formula, space group, lab value, method, remark, result
magnesium zinc oxide (MgZnO2), #156, -, MACE-MPA-0 (machine-learned potential), -, elastic modulus C44 41.14 GPa; Poisson's ratio (Hill) 0.345; longitudinal sound velocity v_l (polycrystalline) 6.681 km s⁻¹; v_t (polycrystal) 3.249 km s⁻¹; Debye temperature Θ_D from the average sound velocity 471.1 K
BiRuTi2O6, R3, -, PET-OMat-S (machine-learned potential), -, elastic modulus C44 61.93 GPa
strontium aluminum titanium oxide (SrAl2TiO6), #123, -, MACE-MPA-0 (machine-learned potential), -, elastic modulus C44 89.60 GPa; Poisson's ratio (Hill) 0.261; longitudinal sound velocity v_l (polycrystalline) 8.311 km s⁻¹; v_t (polycrystal) 4.724 km s⁻¹; Debye temperature Θ_D from the average sound velocity 722.5 K
B4P3N, #215, -, GGA-PBE, -, elastic modulus C44 206.0 GPa; Poisson's ratio (Hill) 0.132; calculated Vickers hardness (empirical relation) 27.50 GPa; longitudinal sound velocity v_l (polycrystalline) 11.86 km s⁻¹; v_t (polycrystal) 7.724 km s⁻¹; Debye temperature Θ_D from the average sound velocity 1162 K
InAlS3, R3c, -, MACE-MPA-0 (machine-learned potential), -, elastic modulus C44 25.19 GPa; Poisson's ratio (Hill) 0.327; longitudinal sound velocity v_l (polycrystalline) 5.553 km s⁻¹; v_t (polycrystal) 2.818 km s⁻¹; Debye temperature Θ_D from the average sound velocity 347.3 K
AlInGa2O6, R3, -, MACE-MPA-0 (machine-learned potential), -, elastic modulus C44 72.31 GPa; Poisson's ratio (Hill) 0.307; longitudinal sound velocity v_l (polycrystalline) 7.013 km s⁻¹; v_t (polycrystal) 3.704 km s⁻¹; Debye temperature Θ_D from the average sound velocity 564.8 K
Na-Fe-Sn compound NaFeSn, #194, -, SevenNet-0 (machine-learned potential), not the ground state, elastic modulus C44 11.79 GPa; Poisson's ratio (Hill) 0.305; longitudinal sound velocity v_l (polycrystalline) 3.581 km s⁻¹; v_t (polycrystal) 1.898 km s⁻¹; Debye temperature Θ_D from the average sound velocity 232.0 K
Fe-Mn compound Fe3Mn, #166, -, MACE-MPA-0 (machine-learned potential), -, elastic modulus C44 68.67 GPa; Poisson's ratio (Hill) 0.249; longitudinal sound velocity v_l (polycrystalline) 5.348 km s⁻¹; v_t (polycrystal) 3.091 km s⁻¹; Debye temperature Θ_D from the average sound velocity 453.4 K
yttrium scandium gallium nitride (YScGaN3), #156, -, PET-OMAD-S (machine-learned potential), -, elastic modulus C44 71.81 GPa; Poisson's ratio (Hill) 0.329; longitudinal sound velocity v_l (polycrystalline) 6.938 km s⁻¹; v_t (polycrystal) 3.502 km s⁻¹; Debye temperature Θ_D from the average sound velocity 516.8 K
VMo7N8, P3m1, -, SevenNet-0 (machine-learned potential), -, elastic modulus C44 128.2 GPa; Poisson's ratio (Hill) 0.336; longitudinal sound velocity v_l (polycrystalline) 7.795 km s⁻¹; v_t (polycrystal) 3.872 km s⁻¹; Debye temperature Θ_D from the average sound velocity 598.4 K
Al4SbAs3, #215, -, GGA-PBEsol, -, elastic modulus C44 46.46 GPa; Poisson's ratio (Hill) 0.271; calculated Vickers hardness (empirical relation) 5.444 GPa; longitudinal sound velocity v_l (polycrystalline) 5.450 km s⁻¹; v_t (polycrystal) 3.056 km s⁻¹; Debye temperature Θ_D from the average sound velocity 348.9 K
fcc Pt, -, "C44 = 76.5 GPa (single crystal, 300 K), Poisson's ratio = 0.39 (298 K), longitudinal speed of sound = 4080 m/s (fcc, 293 K), transverse speed of sound = 1730 m/s (293 K), Debye temperature = 240 K (fcc)", GGA-PBEsol, -, elastic modulus C44 77.81 GPa; Poisson's ratio (Hill) 0.394; longitudinal sound velocity v_l (polycrystalline) 4.189 km s⁻¹; v_t (polycrystal) 1.751 km s⁻¹; Debye temperature Θ_D from the average sound velocity 239.1 K
Y2SbBi, #166, -, PET-OMat-S (machine-learned potential), -, elastic modulus C44 42.58 GPa; Poisson's ratio (Hill) 0.271; longitudinal sound velocity v_l (polycrystalline) 3.639 km s⁻¹; v_t (polycrystal) 2.039 km s⁻¹; Debye temperature Θ_D from the average sound velocity 215.5 K
TiWCo6, P4/mmm, -, EAM (force field), -, elastic modulus C44 104.4 GPa; Poisson's ratio (Hill) 0.374; longitudinal sound velocity v_l (polycrystalline) 4.884 km s⁻¹; v_t (polycrystal) 2.191 km s⁻¹; Debye temperature Θ_D from the average sound velocity 317.1 K
zinc-blende CdSe, #216, -, GGA-PBE, -, elastic modulus C44 22.10 GPa
Pb4CI4, #139, -, PET-MAD-S 1.6 (machine-learned potential), -, elastic modulus C44 7.14 GPa; Poisson's ratio (Hill) 0.377; longitudinal sound velocity v_l (polycrystalline) 2.428 km s⁻¹; v_t (polycrystal) 1.079 km s⁻¹; Debye temperature Θ_D from the average sound velocity 114.2 K